First-principles data

Calculations on Hf₆O (P3̄1c) (-1% biaxial strain in the (0001) plane) with r2SCAN yield an average volume per atom of 19.1 A^3/atom.
Calculations on InSb (indium(III) antimonide) (Pmmn) (-0.75% uniaxial strain along [100]) with PBE+D3(BJ) yield a density of electronic states g(E) within roughly 0.2 eV on either side of the Fermi level of 0.419 states/eV per atom and an average electron speed at the Fermi level of 10.29 10⁵ m/s.
Calculations on MoSeTe (P3m1) (+3% shear strain between [11-20] and [0001]) with rev-vdW-DF2 yield a strain-induced change in total energy of 1.140 meV atom⁻¹ and a shear stress component of 0.491 GPa.
Calculations on HfN (hafnium mononitride) (Fm3̄m) (on the lattice of NbN) with r²SCAN+rVV10 yield a density of electronic states g(E) within roughly 0.2 eV on either side of the Fermi level of 0.265 states/eV per atom and an average electron speed at the Fermi level of 12.14 10⁵ m/s.
Calculations on SnGeSSe (R3m) with r2SCAN (remark: without LO-TO splitting) yield a maximum zone-center phonon frequency (no LO-TO splitting) of 235 cm⁻¹.
Calculations on a 2D sheet of SnSO₄ (stannous sulfate) (+0.5% biaxial strain in its plane) with PBE yield a CBM depth below vacuum of 3.51 eV.
With Tersoff (force field), we obtain for 3C-SiC (F-43m) (-0.5% biaxial strain in the (111) plane) an average volume per atom of 10.0 A^3/atom. In the lab, unstrained SiC (F-43m) shows a volume of 10.35 Å³/atom (diffraction).
With r2SCAN, we obtain for Sn₃GeO₈ (Immm) (+0.5% biaxial strain in the (100) plane) an average volume per atom of 11.5 A^3/atom.
Calculations on ReSSe (P6̄m2) (on the lattice of WSSe) with PBE+D3(BJ) yield a nearest-neighbor distance averaged over all atoms of 2.465 Å and an average distance from the Re site to its 6 nearest neighbors of 2.465 Å.
Calculations on HfGe2Si3N8 (C2) (-2% biaxial strain in the (001) plane) with PBEsol yield an electron effective mass m* of 0.45 mₑ.
With MACE-MPA-0 (machine-learned potential), we obtain for RuGe (P6₃/mmc) (started as wurtzite) a formation enthalpy of 0.20 eV atom⁻¹.
Calculations on a 2D sheet of WCrO₆ with PBEsol (remark: doubtful) yield a vacuum work function of 7.32 eV.
With MACE-MPA-0 (machine-learned potential), we obtain for Al₄GeO₈ (C2/m) an average volume per atom of 10.2 A^3/atom.
With non-SCC DFTB+LJ (tight binding), we obtain for hexagonal boron nitride (-3% biaxial strain in the (0001) plane) an electron effective mass m* of 0.52 mₑ.
Calculations on In₃GaS₄ (P3m1) with PBE+D3(BJ) yield a calculated density of 4.509 g/cm³, a nearest-neighbor distance averaged over all atoms of 2.488 Å, a lattice constant a of 3.798 Å, a c-axis lattice parameter of 15.99 Å and an average distance from the S site to its 3 nearest neighbors of 2.488 Å.
Calculations on MnWB₂ (Amm2) with PBEsol yield a calculated energy gap of 0.00 eV.
With PBE+D3(BJ), we obtain for TiSn₂S₆ (P3̄m1) (+2.4% biaxial strain in the (0001) plane) a lattice constant a of 3.664 Å, a c-axis lattice parameter of 16.85 Å, a calculated density of 4.048 g/cm³, a nearest-neighbor distance averaged over all atoms of 2.548 Å, a minimum distance from Ti to its nearest neighbors of 2.481 Å and a longest center-to-vertex distance in the Ti coordination polyhedron of 2.481 Å.
With r2SCAN, we obtain for WSTe (P6₃mc) a calculated smallest valence-to-conduction band gap at the same k-point of 1.644 eV.
Calculations on Mn₂Cu₃ZnF₁₂ (Cmmm) with PBE+U yield a lattice constant a of 6.899 Å, a cell length b of 6.914 Å and a c-axis lattice parameter of 9.543 Å.
Calculations on In₃AlP₄ (P4̄3m) (+2.4% biaxial strain in the (001) plane) with PBE0@PBE yield a calculated energy gap of 2.24 eV. Measurements on In3AlP4 (alloy, P63mc) find a band gap of 2.05 eV (nanostructure, 300 K, cathodoluminescence).
Calculations on Ti6AlSiC4 (P-6m2) with LDA yield an average volume per atom of 11.8 A^3/atom.
Calculations on Na3BiO4 (Cmmm) (-2.4% biaxial strain in the (001) plane, other dimensions held) with PBEsol yield a calculated energy gap of 0.84 eV. Measurements on unstrained Na3BiO4 (monoclinic, P2/c) find a band gap of 2.61 eV (powder).
With PBE, we obtain for CaBe₂As₂ (P3̄m1) an average volume per atom of 17.9 A^3/atom.
With SevenNet-0 (machine-learned potential), we obtain for HfVW (Imma) a formation enthalpy of -0.18 eV atom⁻¹.
Calculations on CoPdSi₂ (P2₁) with WC yield a density of electronic states g(E) within roughly 0.2 eV on either side of the Fermi level of 0.420 states/eV per atom.
Calculations on NiGa₂O₄ (nickel gallate) (R3m) (+2.25% uniaxial strain along [0001]) with PBE yield a highest spin magnetic moment among all atomic sites of 1.490 μ_B, a strain-induced change in total energy of 3.631 meV atom⁻¹ and a σ (uniaxial, tension positive) of 5.097 GPa.
With SevenNet-0 (machine-learned potential), we obtain for Sc₂GaAl₂N₅ (Imm2) an average volume per atom of 12.4 A^3/atom.
Calculations on PtPd2NiSi4 (Pm) (+0.75% uniaxial strain along [010]) with PBE yield a longest center-to-vertex distance in the Si coordination polyhedron of 2.908 Å and an avg. transverse strain εT of -0.306 %.
With HSE06, we obtain for rock-salt strontium sulphide a calculated energy gap of 3.40 eV. In the lab, it shows a band gap of 4.3 eV (rock salt, indirect).
With BLYP, we obtain for WMoN₂ (P6̄m2) an average volume per atom of 10.7 A^3/atom.
Calculations on AuIn (Pm3̄m) with r²SCAN+rVV10 yield a density of electronic states g(E) within roughly 0.2 eV on either side of the Fermi level of 0.415 states/eV per atom and a structural energy difference relative to the P4/mmm form of 38.77 meV atom⁻¹.
Calculations on Nb₄VC₂N₃ (Cm) (-3% biaxial strain in the (001) plane) with PBEsol yield a longest center-to-vertex distance in the V coordination polyhedron of 2.292 Å and a strain component in the direction normal to (001) of 2.214 %.